Computed values

orthorhombic KNaCuAs in No. 40 by PBEsol (remark: doubtful) -> average ε∞ 8.527, long-wavelength index of refraction (isotropic average) 2.920
hexagonal Ti₆RuAlC₄ in No. 187 by LAK (remark: doubtful: it includes the strain energy of another functional's geometry) -> ΔHf -0.80 eV/atom
MgO in R3m by PBEsol -> lowest zone-center optical phonon frequency (negative if imaginary) 102.2 cm⁻¹
cubic aluminium nitride in No. 216, uniaxial [110] strain of -1% by PBEsol (remark: without LO-TO splitting) -> highest optical phonon frequency at Γ 660 cm⁻¹; vs experiment: AlN (F-43m): highest zone-centre phonon 646 cm⁻¹ (film, infrared spectroscopic ellipsometry)